Computed values

| compound | symmetry | case | observed | functional | remark | result |
|---|---|---|---|---|---|---|
| PbHf3 | #221 | - | - | BEEF-vdW | - | average DOS within approximately ±0.4 eV of the Fermi level 1.085 states/eV per atom; Hill-averaged shear modulus G_H 43.16 GPa; E_Hill 113.8 GPa; elastic stiffness coefficient c11 129.4 GPa; elastic stiffness coefficient c12 92.47 GPa; elastic stiffness coefficient c44 75.26 GPa |
| MgZrAg | P4/nmm | - | - | HSE12 | - | calculated energy gap 0.0 eV |
| ordered In0.5Ga0.5S (0 1 0) | #11 | 11.0 Å film | - | r²SCAN+rVV10 | - | calculated energy gap 1.4 eV |
| Bi2MnMgS4Cl2 | #12 | neutral Bi vacancy, 30-atom cell | - | PBEsol+DMFT | not the ground state | highest long-lived on-site d-electron moment in the paramagnetic (PM) phase 4.611 μ_B; max. d-shell μ_inst 4.656 μ_B |
| ordered Mg0.4Zn0.6Se0.8Te0.2 (11-20) | #160 | 4.1 Å film | - | HSEsol+SOC | - | calculated minimum direct energy gap 3.353 eV |
| MgZr4Rh5 | P4/mmm | - | - | SevenNet-0 (machine-learned potential) | doubtful: it relaxed to a cell whose proportions differ from the given one's by over 8% | ΔE_f -0.8 eV atom⁻¹ |
| ZnPd4Ca2Ge3 | #115 | In incorporated on the Pd sublattice (site 1 of 3), 1 in 16 | - | PET-OMAD-S (machine-learned potential) | - | substitution energy E_sub 1.1 eV |
| GeAs2Te4 | #166 | Na incorporated on the Ge sublattice, 1 in 4 | - | rVV10 | - | lattice parameter along the a axis 4.210 Å; length of lattice vector c 39.89 Å; average distance from the impurity site to the 6 nearest atoms 3.079 Å; volume change per atom -0.217 % |
| TaI3Br | #12 | - | - | HSE06+D3 | - | average distance from Ta to its 7 nearest neighbors 2.769 Å |
| ordered SnS1.5Se0.5 | #12 | atomically thin sheet, 2 layers | - | HSE06+D3 | - | cleavage energy 0.2 J/m2 |
| Zn4AgAu2 (10-11) | #166 | 11.1 Å film | - | HSEsol | doubtful: it includes the strain energy of another functional's geometry | specific surface energy 1.2 J/m2 |
| LaSe2 | #71 | - | - | PBEsol | - | mean atomic volume 28 Å3/atom |
| Ti3Mn2O8 | #12 | - | - | SOGGA | not the ground state | CBM effective mass 1.24 m0 |
| AlMg2NaS4 | #121 | neutral antisite Mg on the Al sublattice, 64-atom cell | - | PBEsol | - | calculated largest spacing between adjacent energy levels near the Fermi level 3.171 eV; calculated gap between the highest occupied and lowest unoccupied levels 0.000 eV |
| HgSe | Cmc21 | - | HgSe (F-43m): Poisson's ratio 0.361 (isotropic average of measured elastic constants); HgSe (zincblende, F-43m): Debye temperature 151 K (from elastic constants, low-temperature limit) | MACE-MPA-0 (machine-learned potential) | - | elastic stiffness coefficient c44 11.20 GPa; ν_VRH 0.357; longitudinal wave speed c_L in a polycrystal 2.753 km s⁻¹; isotropic aggregate V_S 1.298 km s⁻¹; Debye temperature (elastic) 138.3 K |
| VTaIn6O8 | #25 | - | - | PBEsol | - | reciprocal of the direction-averaged inverse hole effective mass 0.501 m0 |